DFT-r2SCAN predicts that VW2C3 in #194 has a compression modulus of 362 GPa.
r2SCAN+rVV10 predicts that MgHg4S5 in I-4m2 has a compression modulus of 62 GPa.
DFT-r2SCAN predicts that MnCo3 in #225 has a compression modulus of 186 GPa.
r2SCAN+rVV10 gives CaSnTeO6 in P-31c a compression modulus of 112 GPa.
DFT-r2SCAN gives Rh4PdCu4Zn7Ge2 in #123 a compression modulus of 162 GPa.
In the lab, TlBiS2 (R-3m) shows a bulk modulus of 37.65 GPa (powder, equation of state under pressure). DFT-r2SCAN gives thallium bismuth sulfide (TlBiS2) in #166 a compression modulus of 46 GPa.
DFT-r2SCAN gives Ce4CuO9 in Fmmm a compression modulus of 182 GPa.
r2SCAN+U predicts that Ho2Mn2O7 in #227 has a compression modulus of 213 GPa.
r2SCAN+rVV10 predicts that AcSi in #63 has a compression modulus of 61 GPa.
r2SCAN+D4 gives La7O8Te2 in #139 a compression modulus of 45 GPa.
r2SCAN+rVV10 gives ordered Ga0.5Al0.5Sb in #160 a compression modulus of 57 GPa.
DFT-r2SCAN gives Ca2YTh3Sb6 in #15 a compression modulus of 60 GPa.
r2SCAN+rVV10 gives Sr8SiTe5Br2 in #139 a compression modulus of 34 GPa.
DFT-r2SCAN gives HfNiPd2 in P63/mmc a compression modulus of 197 GPa.
r2SCAN+rVV10 gives indium monosulfide (InS) in #164 a compression modulus of 30 GPa.
r2SCAN+rVV10 predicts that BaAc3SbTe3 in #123 has a compression modulus of 49 GPa.